First-principles data

With r2SCAN meta-GGA, we obtain for tetragonal SrCr₂As₂ [#139] (remark: not the ground state) an electronic density of states near the Fermi level (within about 0.4 eV) of 0.569 states/eV per atom, a spin polarization near E_F of -12.04 % and a max. atomic spin moment m_s of 2.863 μ_B. In experiments on it, the ordered moment is 1.9 μB (for Cr, give or take 0.1, at 12 K, by neutron diffraction, on a polycrystal).